tetragonal stannous oxide, 2D sheet, 1 layer thick
functional: r2SCAN+rVV10
calculated E<sub>g</sub>^dir: 3.607 eV
measured: bulk SnO (P4/nmm): smallest direct gap 2.27 eV

wurtzite aluminium phosphide
functional: HSE06
calculated E<sub>g</sub>^dir: 3.169 eV
measured: AlP (zincblende, F-43m): smallest direct gap 3.63 eV (4 K, optical)

tetragonal ZrOS (P4/nmm), (100) surface, 9.0 Å film
functional: GGA-PBE
calculated E<sub>g</sub>^dir: 1.597 eV

scandium aluminate (C2/m, no. 12)
functional: LDA
calculated E<sub>g</sub>^dir: 3.914 eV

low quartz (silicon dioxide), (0001) surface plane, 9.2 Å slab
functional: GGA-PBEsol
calculated E<sub>g</sub>^dir: 3.650 eV
measured: bulk SiO2 (P42/mnm): optical gap 8.75 eV (single crystal, 290 K, optical absorption threshold)

Pb<sub>3</sub>SSe<sub>2</sub> (Immm, no. 71), (100) surface plane, 4.3 Å slab
functional: GGA-PBEsol
calculated E<sub>g</sub>^dir: 1.800 eV

Nb2AsP (Imm2), (010) surface, 3.4 Å film
functional: RPBE
remark: doubtful: the gap is so narrow that the bands may be crossed or inverted
calculated E<sub>g</sub>^dir: 0.060 eV

ordered Cd<sub>0.5</sub>Hg<sub>0.5</sub>BeS<sub>2</sub> (P3m1, no. 156), (11-20) surface plane, 3.7 Å slab
functional: GGA-PBEsol
calculated E<sub>g</sub>^dir: 2.404 eV

B1 rubidium chloride
functional: HSE06@PBE
calculated E<sub>g</sub>^dir: 6.333 eV
measured: band gap 8.5 eV (rock salt, mostly low-temperature values)

rock-salt sodium fluoride
functional: HSE06@PBE
calculated E<sub>g</sub>^dir: 8.738 eV
measured: band gap 11.5 eV

InGa3As4 (Cm), (010) surface, 10.4 Å film
functional: WC
calculated E<sub>g</sub>^dir: 0.906 eV
measured: In0.25Ga0.75As (alloy, F-43m): band gap 1.18 eV (film, strained on GaAs, optical measurement)

ordered GeSe<sub>0.5</sub>Te<sub>0.5</sub> (Cm, no. 8), (010) surface plane, 8.1 Å slab
functional: HSE06
calculated E<sub>g</sub>^dir: 1.445 eV

Ga2AlN3 (Imm2), (010) surface, 4.7 Å film
functional: HSE06@PBE
calculated E<sub>g</sub>^dir: 3.092 eV
measured: Ga2AlN3 (alloy, P63mc): band gap 4.09 eV (film, photoluminescence peak)

wurtzite AlN (P63mc)
functional: HSE06@PBE
calculated E<sub>g</sub>^dir: 5.535 eV
measured: band gap 6.0 eV (direct)

beta-lead monoxide, 2D sheet, thickness of 2 layers
functional: WC
calculated E<sub>g</sub>^dir: 2.574 eV
measured: bulk PbO (P4/nmm): smallest direct gap 2.84 eV (300 K, optical absorption)

orthorhombic CsPbBr3 (Pnma), (010) surface, 9.1 Å film
functional: optB86b-vdW
calculated E<sub>g</sub>^dir: 3.186 eV

ordered Si<sub>0.5</sub>Ge<sub>0.5</sub> (C2/m, no. 12), (001) surface plane, 10.2 Å thick hydrogen-passivated film
functional: PBE0@PBE
calculated E<sub>g</sub>^dir: 2.685 eV

BiSbTe<sub>3</sub> (P2/m, no. 10), 2D sheet, thickness of 3 layers
functional: HSE06
calculated E<sub>g</sub>^dir: 0.577 eV

LaYO2I2 (Imma), sheet, 2 layers
functional: PBE+D3(BJ)
calculated E<sub>g</sub>^dir: 3.593 eV

beta-Sn3N4 (P63/m)
functional: LDA
remark: doubtful: the gap is so narrow that the bands may be crossed or inverted
calculated E<sub>g</sub>^dir: 0.118 eV
measured: Sn3N4 (Fd-3m): band gap 1.6 eV (powder, soft X-ray absorption and emission spectroscopy)

alpha-cadmium(II) sulfate
functional: HSE06
calculated E<sub>g</sub>^dir: 5.188 eV

GeBi2Te4 (R-3m), sheet, 2 layers
functional: GGA-PBEsol
calculated E<sub>g</sub>^dir: 0.589 eV
measured: bulk GeBi2Te4 (R-3m): band gap 0.2 eV (0 K)

BaBiO<sub>2</sub>Cl (Cmcm, no. 63), (100) surface plane, 8.7 Å slab
functional: r²SCAN
calculated E<sub>g</sub>^dir: 2.211 eV
measured: bulk BaBiO2Cl (Cmcm): band gap 3.71 eV (powder, UV-vis diffuse reflectance)

BiSbSeTe<sub>2</sub> (C2/m, no. 12), 2D sheet, thickness of 2 layers
functional: PBE+D3(BJ)
calculated E<sub>g</sub>^dir: 0.506 eV

CuPt-ordered Ga<sub>0.5</sub>Al<sub>0.5</sub>As (R3m, no. 160), (11-20) surface plane, 4.0 Å slab
functional: MS2
calculated E<sub>g</sub>^dir: 2.164 eV

ordered Hf<sub>0.75</sub>Zr<sub>0.25</sub>S<sub>0.25</sub>Se<sub>1.75</sub> (Cm, no. 8), 2D sheet, thickness of 2 layers
functional: PW91
calculated E<sub>g</sub>^dir: 0.336 eV

trigonal tellurium (P3<sub>1</sub>21, no. 152)
functional: GGA-PBE
calculated E<sub>g</sub>^dir: 0.196 eV
measured: band gap 0.33 eV (single crystal, 10 K, absorption edge fitted with exciton theory)

cubic strontium fluoride (Fm-3m, no. 225), (311) surface plane, 10.4 Å slab
functional: PBE0@PBE
calculated E<sub>g</sub>^dir: 8.155 eV

HfZrO4 (Pc), (010) surface, 5.0 Å film
functional: HSE06@PBE
calculated E<sub>g</sub>^dir: 5.287 eV

TiO2, (100) film, about 12 Å thick
functional: GGA-PBEsol
calculated E<sub>g</sub>^dir: 2.019 eV

β-Si3N4 (P63/m), (0001) surface, 5.9 Å film
functional: WC
calculated E<sub>g</sub>^dir: 2.187 eV
measured: bulk Si3N4 (γ, spinel, Fd-3m): band gap 5.05 eV

galena (lead sulphide) (Fm-3m, no. 225), (001) surface plane, 14.7 Å slab
functional: HSE06@PBE
calculated E<sub>g</sub>^dir: 1.129 eV
measured: bulk PbS (rocksalt, Fm-3m): smallest direct gap 0.41 eV (300 K)